Simulation summary

## Pb2HfZrO6 (space group No. 123)
HSE06@PBE results
calculated Eg (direct): 3.519 eV

## ZrSnSi2O8 (space group No. 6)
MACE-MPA-0 (machine-learned potential) results
shear modulus (VRH average): 112.1 GPa
Hill Young's modulus EH: 286.4 GPa
polycrystalline Poisson's ratio ν (Hill average): 0.278
polycrystalline longitudinal elastic wave velocity vl: 8.333 km/s
polycrystalline shear wave velocity: 4.622 km/s
Debye temperature from elastic constants: 702.3 K

## Sr2ZrSnO6 (space group No. 123)
DFT-PBEsol results
volume: 13.7 Å3/atom

## CsAgO (space group No. 63)
rSCAN results
calculated band-gap energy: 1.61 eV

## Nb2CS (space group No. 26), under an applied pressure of 4.5 GPa
optB88-vdW results
calculated band-gap energy: 0.00 eV
measured: Nb2CS (Tm2SC type) at ambient pressure: band gap = 0 eV (a metal, no gap)

## wurtzite GaP (space group P63mc), +1.6% uniaxial strain along [11-20]
GFN1-xTB (tight binding) results
volume: 22.7 Å3/atom
measured: unstrained GaP (F-43m): volume = 20.24 Å³/atom (diffraction)

## ScTaO4 (space group Cmmm)
LAK results
calculated band-gap energy: 3.14 eV

## PtSe2, sheet
MS2 results
electron affinity χ: 4.29 eV

## EuRh8CoSi2 (space group I41/amd)
PBE+U results
largest local magnetic moment (spin contribution): 6.640 μ_B

## LiCoOSe (space group No. 160), under an applied pressure of 4.5 GPa
DFT (r2SCAN) results
remark: doubtful
directional harmonic mean hole mass ⟨1/mh*⟩⁻¹: 3.228 mₑ

## WSiC2 (space group No. 160)
DFT-PBE results
volume: 11.8 Å3/atom

## YInAlN3 (space group No. 12)
DFT-PBEsol results
average Y-site bond length (6 nearest neighbors): 2.344 Å